First-principles data

DFT-LDA predicts that Sn3Ge5 (P-43m) has a density of states within about 0.2 eV of the Fermi level of 0.066 states/eV per atom. DFT (PBEsol) gives AlAg (I41/amd) (same cell size and shape as AgIn) a density of states within about 0.2 eV of the Fermi level of 0.388 states/eV per atom, a Drude plasma energy (mean over directions) of 8.165 eV, a Drude plasma energy (in the basal plane) of 8.354 eV, a Drude plasma energy (along c) of 7.775 eV, a resistivity times mean free path, ρλ (mean over directions) of 8.558 10⁻¹⁶ Ω m² and a resistivity times mean free path, ρλ (in the basal plane) of 8.319 10⁻¹⁶ Ω m². optB88-vdW predicts that RhPt2 (I4/mmm) has a density of states within about 0.2 eV of the Fermi level of 2.023 states/eV per atom and a mean Fermi velocity of 3.428 10⁵ m/s. DFT (PBEsol) predicts that LaAs2O4I (P4/mmm) has a density of states within about 0.2 eV of the Fermi level of 0.054 states/eV per atom. DFT-LDA gives GaCuNiRh (F-43m) a density of states within about 0.2 eV of the Fermi level of 0.345 states/eV per atom and a mean Fermi velocity of 5.081 10⁵ m/s. HSE12s gives AlAuNb (I4mm) a density of states within about 0.2 eV of the Fermi level of 0.445 states/eV per atom and a mean Fermi velocity of 4.622 10⁵ m/s. SCAN+rVV10 predicts that CoHf2P (Amm2) has a density of states within about 0.2 eV of the Fermi level of 0.908 states/eV per atom and a mean Fermi velocity of 2.655 10⁵ m/s. HSEsol predicts that Mo3Nb2Ti (Cmmm) has a density of states within about 0.2 eV of the Fermi level of 0.691 states/eV per atom. AM05+U gives HgZnCuBO4 (I-4) a density of states within about 0.2 eV of the Fermi level of 0.338 states/eV per atom and a largest spin moment on one atom of 0.036 μB. HSEsol gives TlCu2Bi (Pmmn) a density of states within about 0.2 eV of the Fermi level of 0.290 states/eV per atom. r2SCAN meta-GGA gives InAu5P (P4/mmm) a density of states within about 0.2 eV of the Fermi level of 0.328 states/eV per atom. HSE06 hybrid DFT predicts that Ag3CuAl4 (P4/mmm) (on the lattice of Ru3CuAl4) has a density of states within about 0.2 eV of the Fermi level of 0.252 states/eV per atom. DFT-LDA gives Sn2GeSi (Pmm2) ((001)-plane biaxial strain: -0.75%) a density of states within about 0.2 eV of the Fermi level of 0.037 states/eV per atom, an energy relative to the unstrained cell of 0.983 meV/atom and a mean in-plane stress, positive in tension of -0.809 GPa. DFT-LDA predicts that Ga2Zr (Cmcm) has a density of states within about 0.2 eV of the Fermi level of 0.613 states/eV per atom. DFT-LDA gives Nb8Au (I4/mmm) a density of states within about 0.2 eV of the Fermi level of 0.841 states/eV per atom. DFT (PBEsol) predicts that VZrAs2 (P63mc) (remark: not the ground state) has a density of states within about 0.2 eV of the Fermi level of 0.875 states/eV per atom, a spin polarisation near the Fermi level of 56.67 %, a shear modulus (Hill average) of 35.03 GPa, a Young's modulus (Hill average) of 96.02 GPa, an elastic constant C11 of 138.1 GPa and an elastic constant C12 of 129.4 GPa. HSE03 predicts that Al2At3 (I41/amd) (remark: doubtful: the k-mesh, or the interpolation on it, may be too coarse) has a density of states within about 0.2 eV of the Fermi level of 0.112 states/eV per atom. r2SCAN+D3(BJ)+SOC gives Ga3InAsSb3 (R3m) a density of states within about 0.2 eV of the Fermi level of 0.031 states/eV per atom. PBEsol+U predicts that LuAuF6 (R-3) has a density of states within about 0.2 eV of the Fermi level of 0.807 states/eV per atom. HSE06 hybrid DFT gives AgRhRu4 (P-6m2) a density of states within about 0.2 eV of the Fermi level of 0.841 states/eV per atom. r2SCAN+SOC predicts that Cd2YLa (Fm-3m) has a density of states within about 0.2 eV of the Fermi level of 1.169 states/eV per atom and a mean Fermi velocity of 2.655 10⁵ m/s. DFT-LDA gives D022 Ni3V (remark: doubtful: the average over energy may be far from the value at the Fermi level itself, and can even change the other way) a density of states within about 0.2 eV of the Fermi level of 0.672 states/eV per atom. HSE06 hybrid DFT gives titanium aluminide (P21/m) a density of states within about 0.2 eV of the Fermi level of 0.566 states/eV per atom. HSE06 hybrid DFT gives Zn3Ca2 (Immm) a density of states within about 0.2 eV of the Fermi level of 0.454 states/eV per atom. r2SCAN+D3(BJ) gives Sn2TaSe4Te2 (C2/m) (-1% biaxial strain in the (001) plane) a density of states within about 0.2 eV of the Fermi level of 0.317 states/eV per atom. DFT (PBEsol) gives PdIrGeSi (Pmn21) a density of states within about 0.2 eV of the Fermi level of 0.196 states/eV per atom, a shear modulus (Hill average) of 84.43 GPa, a Young's modulus (Hill average) of 220.6 GPa, a Poisson's ratio (Hill average) of 0.306, a longitudinal speed of sound in a polycrystal of 5.216 km/s and a transverse speed of sound in a polycrystal of 2.756 km/s. vdW-DF-cx gives Mo (Im-3m) (+1.6% biaxial strain in the (110) plane, other dimensions held) a density of states within about 0.2 eV of the Fermi level of 0.645 states/eV per atom, a mean Fermi velocity of 7.642 10⁵ m/s, a Drude plasma energy (mean over directions) of 8.486 eV, a resistivity times mean free path, ρλ (mean over directions) of 6.126 10⁻¹⁶ Ω m², an energy relative to the unstrained cell of 14.61 meV/atom and a mean in-plane stress, positive in tension of 9.430 GPa. When Mo (Im-3m) is measured, the product of resistivity and mean free path is 7.7 10⁻¹⁶ Ω m² (film, 295 K, by Fuchs' model, Fuchs-Sondheimer fit of resistivity against thickness). When unstrained Mo (Im-3m) is measured, the plasma energy is 5.78 eV (from infrared Drude fit, optical). DFT (PBEsol) predicts that Ti2MoHfN4 (Pmm2) has a density of states within about 0.2 eV of the Fermi level of 0.482 states/eV per atom, a shear modulus (Hill average) of 163.3 GPa, a Young's modulus (Hill average) of 415.8 GPa, a Poisson's ratio (Hill average) of 0.273, a longitudinal speed of sound in a polycrystal of 7.663 km/s and a transverse speed of sound in a polycrystal of 4.282 km/s. r2SCAN meta-GGA gives TiRh2Pd (P4/mmm) a density of states within about 0.2 eV of the Fermi level of 0.780 states/eV per atom, a mean Fermi velocity of 4.134 10⁵ m/s, a Drude plasma energy (mean over directions) of 5.418 eV, a Drude plasma energy (in the basal plane) of 5.542 eV, a Drude plasma energy (along c) of 5.160 eV and a resistivity times mean free path, ρλ (mean over directions) of 8.338 10⁻¹⁶ Ω m². HSE06 hybrid DFT predicts that MgTaCu2 (Pmmm) has a density of states within about 0.2 eV of the Fermi level of 0.469 states/eV per atom, a mean Fermi velocity of 6.809 10⁵ m/s, a shear modulus (Hill average) of 48.03 GPa, a Young's modulus (Hill average) of 125.9 GPa, a Poisson's ratio (Hill average) of 0.310 and a longitudinal speed of sound in a polycrystal of 4.380 km/s. HSE06 hybrid DFT gives AlAu2Zn (P4/mmm) (same cell size and shape as MgAu2Al) a density of states within about 0.2 eV of the Fermi level of 0.210 states/eV per atom and a mean Fermi velocity of 13.32 10⁵ m/s. r2SCAN+SOC gives AlNiAgHf (P63mc) a density of states within about 0.2 eV of the Fermi level of 0.551 states/eV per atom.